B3PW91 run on barium trisulfide (space group Aea2) finished: calculated largest gap near EF = 2.617 eV, calculated energy of the lowest unoccupied state relative to the highest occupied state = 2.617 eV; vs experiment: BaS3 (P-421m): band gap 2.6 eV (film, 295 K, optical transmission)
HSE06+D3(BJ) run on WMoS3Se (space group C2/m), two-dimensional crystal, 1 layer thick finished: calculated minimum direct band gap = 2.102 eV, harmonic average of the effective mass of holes over crystal directions = 0.440 m₀
v2-sregTM run on NbPd, (100)-oriented film, film thickness ~9 Å, plane indexed on the ordered lattice, V replacing the outermost Nb atoms (remark: doubtful) finished: WF = 4.34 eV
PBEsol run on CsCdN3O6 (space group R3), neutral V_N, calculated in a cell of 33 atoms finished: net magnetic moment of the simulation cell (spin only) = 1 Bohr magnetons, largest atomic spin magnetic moment = 0.357 Bohr magnetons
HSE06 run on RbNa2TaSe4 (space group I-42m), Br substituting for Se, 1 in 16 (remark: doubtful) finished: net magnetic moment of the simulation cell (spin only) = 1 Bohr magnetons
HSE06 run on Zn3CdSSe2Te (space group Ima2) finished: calculated energy gap = 1.47 eV
r2SCAN-L run on VWTaC3 (space group P3m1), Sn substituting for V, 1 in 4 finished: DOS within ~0.4 eV of EF = 0.465 states/eV per atom
rMS-RPBEl run on Y2HfP3(110) (space group I4/mmm), 13.6 Å thick finished: WF = 3.18 eV
HSE06 run on Zr3NbC2N2(11-20) (space group R-3m), 6.4 Å thick (remark: doubtful: it includes the strain energy of another functional's geometry) finished: surface energy γ = 3.17 J/m²
HSE06 run on Sc3In3Ga2N8 (space group Pm), Sn_In (site 3 of 3), 1-in-6 replacement (remark: doubtful: it includes the strain energy of another functional's geometry) finished: substitution energy = 1.15 eV
r²SCAN run on HfNb3Mo2N6 (space group P3m1), O substituting for N (site 5 of 6), 4.17% O finished: DOS within ~0.4 eV of EF = 0.411 states/eV per atom
HSE06 run on SrLaGa2 (space group P-1), Ge_Ga (8-fold site), 1-in-16 replacement finished: substitution energy = -0.64 eV
PBEsol run on V2CrMo3Mn6 (space group I4mm) finished: ΔHf = -0.04 eV per atom
r2SCAN+rVV10+SOC run on Tl2HgSiSe4 (space group I-42m), neutral H_i, pure-element reservoirs, 32-atom supercell (remark: doubtful: it includes the strain energy of another functional's geometry) finished: ΔEf = 1.13 eV
r²SCAN run on Sr2Ag(100) (space group Pnma), 8.8 Å thick finished: mean nearest-neighbour distance = 3.223 Å, slab thickness between the outermost nuclei = 8.209 Å, shortest interatomic distance d_min = 3.165 Å
PBEsol run on Ti4AgZn, (110) film, about 8 Å thick, with Li for the outermost Ag finished: DOS within ~0.2 eV of EF = 0.995 states/eV per atom, spin polarisation in the vicinity of the Fermi level = 15.25 %, largest atomic spin magnetic moment = 0.894 Bohr magnetons
r²SCAN run on Pt2Ni2Cu5Al(100) (space group C2), 6.3 Å thick finished: surface energy γ = 1.66 J/m²
PET-OMat-S (machine-learned potential) run on Sc2IrAl (space group P4/mmm), (110) surface, 9.3 Å film finished: surface energy γ = 1.33 J/m²
HSE06+D3 run on HfTiS4 (space group P-1) finished: volume per atom = 21.0 Å³/atom
r2SCAN+D3(BJ)-ATM run on Ba3Se2Po(10-10) (space group P-3m1), 4.1 Å thick finished: E_vac − E_CBM = 2.10 eV
PET-MAD-S 1.6 (machine-learned potential) run on Al6AsSb5 (space group C2) finished: isotropic shear modulus μ (Hill approximation) = 29.13 GPa, aggregate Young's modulus Y (VRH) = 73.87 GPa, Voigt-Reuss-Hill Poisson ratio ν_VRH = 0.268, empirical Vickers hardness estimate = 4.399 GPa, polycrystalline longitudinal sound velocity = 4.718 km/s, shear sound speed (polycrystalline) = 2.657 km/s
PBEsol run on LaIrAl2 (space group R3m), Co_Ir, 1-in-16 replacement finished: DOS within ~0.4 eV of EF = 0.669 states/eV per atom
PBEsol run on Pt3Au (space group C2/m) finished: DOS within ~0.4 eV of EF = 1.162 states/eV per atom
HSE06 run on Rb2CaCl2I2 (space group I4/mmm) finished: effective mass of electrons = 0.35 m₀